When ordered Hf0.5Zr0.5O2 (space group No. 115) is calculated with SevenNet-l3i5 (machine-learned potential), the volume per atom is 11.5 A^3/atom.
When NbN (space group Fm-3m) is calculated with DFT (r2SCAN), the electronic DOS g(EF) is 0.462 states/eV per atom, the polycrystalline shear modulus in the Voigt-Reuss-Hill approximation is 138.6 GPa, the Hill-averaged Young's modulus is 363.9 GPa, the elastic modulus C11 is 689.3 GPa, the elastic modulus C12 is 142.1 GPa and the elastic modulus C44 is 84.60 GPa. When NbN (Fm-3m) is measured, the shear modulus is 165 GPa (Voigt average of elastic constants measured by neutron scattering), the Young's modulus is 400 GPa (sound velocity), the C11 is 608 GPa (295 K, neutron scattering), the C12 is 134 GPa (295 K, neutron scattering) and the C44 is 117 GPa (295 K, neutron scattering).
When TiBiFe2O6 (space group No. 146) ((0001) plane strained biaxially by +4.5%, remaining dimensions unchanged) is calculated with DFT (PBEsol), the average nearest-neighbor distance is 2.020 Å, the d_min(Bi–first shell) is 2.355 Å and the largest Bi–ligand distance in the first coordination shell is 2.462 Å.
We ran GFN1-xTB (tight binding) on ordered Ge0.125Si0.875 (space group No. 160) ((0001)-plane biaxial strain: -0.75%) and found that its volume per atom is 22.0 A^3/atom.